Simulation summary

Q: What does r2SCAN+rVV10 give for RhVS₄ [Ima2, no. 46]?
A: The volume is 17.6 Å³/atom.

Task: estimate the r2SCAN+rVV10 result for PtVSbS6 [P312].
Answer: volume 20.8 Å³/atom

Task: estimate the r2SCAN+U result for CuFeHf2O6 [Pca21].
Answer: volume 13.1 Å³/atom

Task: estimate the DFT (r2SCAN) result for Ba3FeTiN4 [P4/nmm].
Answer: volume 19.1 Å³/atom

Q: What does r2SCAN+rVV10 give for NiTeSe₅ [P1, no. 1]?
A: The volume is 26.4 Å³/atom.

Q: What does DFT (r2SCAN) give for CsK₂LiGe₂Si₂ [Pnma, no. 62]?
A: The volume is 31.0 Å³/atom.

Task: estimate the r2SCAN+rVV10 result for BiP₂O₆F [C222₁, no. 20].
Answer: volume 13.6 Å³/atom

Q: What does DFT (r2SCAN) give for Na₂HgZnBr₄ [I-42m, no. 121]?
A: The volume is 33.4 Å³/atom.

Q: What does r2SCAN+U+rVV10 give for NiIrCl₅ [C2/m, no. 12]?
A: The volume is 21.5 Å³/atom.

Task: estimate the r2SCAN+rVV10 result for Pb3ZrO5 [P2/c] (no spin).
Answer: volume 17.0 Å³/atom

Task: estimate the DFT (r2SCAN) result for Ti2SiO6 [P42/mcm].
Answer: volume 14.4 Å³/atom

Q: What does r2SCAN+U give for BaFe₂O₄ (barium monoferrite) [Cmc2₁, no. 36]?
A: The volume is 15.6 Å³/atom.
Experimentally, it has a volume of 15.40 Å³/atom (diffraction).

Q: What does hybrid DFT (HSE06) give for MgV₅O₁₂ [P1, no. 1]?
A: The volume is 13.5 Å³/atom.

Q: What does r2SCAN+rVV10 give for SnGeO [Cmcm, no. 63]?
A: The volume is 18.8 Å³/atom.

Q: What does r2SCAN+U give for BaYCuFeO₅ [P4/nmm, no. 129]?
A: The volume is 12.8 Å³/atom.

Task: estimate the DFT (r2SCAN) result for Fe₆Zn [I4/mmm, no. 139].
Answer: volume 12.0 Å³/atom

Task: estimate the r2SCAN+rVV10 result for Zn2Al2PN5 [Pna21].
Answer: volume 10.4 Å³/atom

Q: What does r2SCAN+U+rVV10 give for Cu₃H₂Si₄CO₁₄ [P-1, no. 2]?
A: The volume is 11.1 Å³/atom.

Task: estimate the DFT (r2SCAN) result for TiS₂ (titanium disulfide) [Pnma, no. 62].
Answer: volume 20.8 Å³/atom
In the lab, TiS2 (C2/m) shows a volume of 39.12 Å³/atom (diffraction).

Task: estimate the DFT (r2SCAN) result for TaC [P63/mmc] (no spin).
Answer: volume 11.3 Å³/atom
Experimentally, TaC (Fm-3m) has a volume of 11.04 Å³/atom (diffraction).

Task: estimate the DFT (r2SCAN) result for In₂Ge₃N₄ [C2/m, no. 12] (no spin).
Answer: volume 15.2 Å³/atom

Task: estimate the r2SCAN+U result for Cu2ZnMnIn2O6 [Pm].
Answer: volume 13.4 Å³/atom

Q: What does r2SCAN+U+rVV10 give for CoSnF4 [P2/c]?
A: The volume is 14.0 Å³/atom.

Q: What does DFT (r2SCAN) give for CrSbS3 [Pnma]?
A: The volume is 20.9 Å³/atom.